First-principles data

[DFT (PBE)] hexagonal CCd₂P₂Sc₂ [P6̄m2, no. 187]: N(EF) = 0.094 states/eV per atom
[DFT-LDA] monoclinic Mo₅N₆Ta [C2/m, no. 12]: enthalpy of formation = -0.94 eV per atom
[DFT (PBE)] orthorhombic Si₂VW [Pmm2, no. 25], +2.4% biaxial strain parallel to (010): electronic density of states near the Fermi level (within about 0.2 eV) = 0.621 states/eV per atom, average electron speed at the Fermi level = 3.471 10⁵ m/s, total energy per atom referenced to zero strain = 6.782 meV/atom, mean in-plane stress (negative in compression) = 3.245 GPa
[DFT (PBE)] orthorhombic Ge₃LiO₄ [Cmmm, no. 65], under 20 GPa pressure: a-axis length = 6.258 Å, b = 8.523 Å, length of lattice vector c = 3.112 Å, calculated density = 5.779 g/cm^3, mean distance to the closest neighbouring atom = 2.097 Å, average Ge-site bond length (6 nearest neighbors) = 2.217 Å
[CHGNet 0.3.0 (machine-learned potential)] tetragonal MoN₃W₂ [I4/mmm, no. 139], under 6 GPa pressure: volume = 10.4 Å³ per atom
[MACE-MPA-0 (machine-learned potential)] hexagonal Hf₃P₂S₃ [P6̄2m, no. 189], +0.5% biaxial strain parallel to (0001): volume = 19.1 Å³ per atom
[MACE-MPA-0 (machine-learned potential)] tetragonal CuF₂ [P4₂/mnm, no. 136], +2.4% biaxial strain parallel to (001): total energy per atom referenced to zero strain = 0.878 meV/atom, mean in-plane stress (negative in compression) = 0.251 GPa
[rev-vdW-DF2] alpha-Cs3Sb2Cl9 [P321], at 8 GPa: calculated band gap = 1.71 eV [experimental value: Cs3Sb2Cl9 (P321) at ambient pressure: optical gap 2.86 eV (single crystal, 295 K, UV-vis absorption edge)]
[MACE-MPA-0 (machine-learned potential)] V2NbTa2C5 [Immm], +2.4% uniaxial strain along [010], other dimensions held: total energy per atom referenced to zero strain = 11.34 meV/atom, uniaxial stress (+ tensile, − compressive) = 13.83 GPa
[RPBE] tetragonal FSbSr₂ [P4/mmm, no. 123]: θD^el = 252.4 K
[r²SCAN+rVV10] orthorhombic GeSiTaTi [Pmm2, no. 25], +2% uniaxial deformation along [010], cell otherwise fixed: electronic density of states near the Fermi level (within about 0.2 eV) = 0.494 states/eV per atom
[DFT (PBEsol)] rhombohedral SeTeZn₂ [R3m, no. 160], (0001) biaxial strain, ε∥ = +2.4%, ε⊥ = 0: calculated band gap = 0.40 eV [experimental value: unstrained ZnSe0.5Te0.5 (alloy, F-43m): band gap 2.12 eV]